μ-Mo$_6$Fe$_7$ by DFT-HSE06 → magnetic moment per atom 1.61 μB/atom
MnK$_3$Cl$_5$ [I4/mcm], FM state by DFT-HSE06 → magnetic moment per atom 0.56 μB/atom
Co$_4$MnTi [F$\bar{4}$3m], +3% biaxial strain parallel to (001), zero out-of-plane strain by AM05 → magnetic moment per atom 1.35 μB/atom
cubic VSrO$_3$ by DFT-PBEsol (remark: doubtful) → magnetic moment per atom 0.05 μB/atom
CoO [F-43m], spins parallel by r2SCAN+SOC → magnetic moment per atom 1.43 μB/atom
CuAl2-type iron digermanide, uniaxially strained by +1.5% along [001], zero transverse strain by DFT-PBEsol → magnetic moment per atom 0.36 μB/atom
Fe3Sn2 [R-3m], -1.5% biaxial strain in the (0001) plane by mBEEF → magnetic moment per atom 1.32 μB/atom; vs measured: unstrained Fe3Sn2 (R-3m): net moment = 1.18 μB/atom (roughly, at 5 K)
RbRuF$_6$ (rubidium hexafluororuthenate(V)) [R$\bar{3}$m] by DFT-HSE06 → magnetic moment per atom 0.38 μB/atom